First-principles data

With r2SCAN meta-GGA, we obtain for WCo2Ir4Ga (P4/mmm) a formation energy of -0.23 eV per atom.
With r2SCAN meta-GGA, we obtain for Y2MnCoSi2 (#129) a formation energy of -0.69 eV per atom.
Calculations on KYP2S6 (#4) with r2SCAN meta-GGA yield a formation energy of -1.14 eV per atom.
With r2SCAN meta-GGA, we obtain for Cs2Ag2F13 (#2) a formation energy of -1.40 eV per atom.
Calculations on Rb2HfF6 (I4/m) with HSE06 hybrid DFT yield a formation energy of -3.54 eV per atom.
Calculations on chalcopyrite lithium thioindate with DFT (PBE) yield a formation energy of -0.95 eV per atom.
In the lab, MnO (Fm-3m) shows a formation enthalpy of -385.2 kJ/mol (powder, tabulated thermochemical value). With DFT (PBE), we obtain for MnO (I-4m2) a formation energy of -1.38 eV per atom.
Calculations on Gd3Al2CN3 (#160) with r2SCAN meta-GGA yield a formation energy of -1.13 eV per atom.
With r²SCAN+D4, we obtain for C2H7As (P-1) a formation energy of -0.10 eV per atom.
Calculations on Be2BC (#164) (without spin polarization) with DFT (PBE) yield a formation energy of 0.07 eV per atom.
Experimentally, Th2S3 (Pnma) has a formation enthalpy of -262 kcal/mol (298 K). With r2SCAN meta-GGA, we obtain for thorium sesquisulfide (#62) a formation energy of -2.23 eV per atom.
Calculations on Cd3AsAt3 (#25) with r²SCAN+rVV10 yield a formation energy of -0.38 eV per atom.
With r²SCAN+rVV10, we obtain for Ta3NbB4S2 (P3m1) a formation energy of -0.91 eV per atom.
With DFT (PBE), we obtain for SrSi2O5 (C2/c) (no spin) a formation energy of -2.77 eV per atom.
With r2SCAN meta-GGA, we obtain for LuCo2Al2 (P-3m1) a formation energy of -0.19 eV per atom.
With r²SCAN+U, we obtain for KMnO2 (Pna21) a formation energy of -1.82 eV per atom.